Simulation summary

C5H8NO3PSe (P21/c) by r2SCAN+D3(BJ) (remark: doubtful) -> conduction-band effective mass 8.08 mₑ
C18H10Cl2 (P-1), at 3 GPa by HSE06+D3 -> volume 9.1 Å^3/atom [experiment: C18H10Cl2 (P-1) at ambient pressure: volume 10.80 Å³/atom (293 K, diffraction)]
Ni3IrGe2Si2 (Pm) by DFT (PBEsol) -> formation energy -0.50 eV atom⁻¹
Au2BeSiTeSe3 (P1) by BEEF-vdW -> conduction-band effective mass 0.15 mₑ